ZnPtO3 (R3c) by vdW-DF-cx → volume 10.6 Å³/atom
AlSbO2F4 (P21/c) by hybrid DFT (HSE06) → computed least direct gap 4.45 eV
MgV2O5 (Cmcm) by r2SCAN+U → volume 12.6 Å³/atom
Ba2AcBiO6 (Pc) by DFT (r2SCAN) → volume 17.9 Å³/atom
rhombohedral FeF3 by r2SCAN+U → lead of the best altermagnetic order over the best other 41.3 meV per magnetic atom
NaCrO2(SO4) (Ama2) by r2SCAN+U → formation energy -1.72 eV/atom
Ba2MnFeO6 (P-3m1) by r2SCAN+U → volume 12.9 Å³/atom
ordered Cs0.5Li0.5Cl (I-4m2) by r2SCAN+rVV10 → density 3.24 g/cm³, cohesive energy 3.45 eV/atom
As2O3 (Pnn2) by r2SCAN+D4 → volume 13.7 Å³/atom [expt.: As2O3 (P21/c): volume = 16.34 Å³/atom (298 K, diffraction)]
RbRa3Co4O12 (Pmm2) by r2SCAN+U → formation energy -1.69 eV/atom
Fr2NaLaCl6 (Fm-3m) by DFT (r2SCAN) → electronic permittivity by r2SCAN 2.69
Cr7Se9Br3 (Cm) by DFT (r2SCAN) → largest atomic moment 3.11 μB, magnetisation 0.58 T, lead of parallel spins over the best other order 19 meV per magnetic atom